DFT results

At the r2SCAN+rVV10 level, hexagonal Sc5Sn3O (space group #193) shows an incompressibility of 94 GPa. At the r2SCAN level, cubic Ni3GaH (space group #221) shows an incompressibility of 206 GPa. According to r2SCAN+rVV10, MgBeO2 (space group I-42d) has an incompressibility of 166 GPa. At the r2SCAN level, orthorhombic MgAu2O4 (space group #20) shows an incompressibility of 109 GPa. Measurements on CaSO4 (Cmcm) find a bulk modulus of 54.9 GPa (295 K, Voigt-Reuss-Hill average of measured elastic constants). At the r2SCAN level, tetragonal calcium sulfate (space group #141) shows an incompressibility of 81 GPa. At the r2SCAN level, Lu3AlO6 (space group Ia-3) shows an incompressibility of 170 GPa. According to r2SCAN, CaY3CO3 (space group Pm-3m) has an incompressibility of 143 GPa. At the r2SCAN+rVV10 level, hexagonal Mg3VS4 (space group #187) shows an incompressibility of 86 GPa.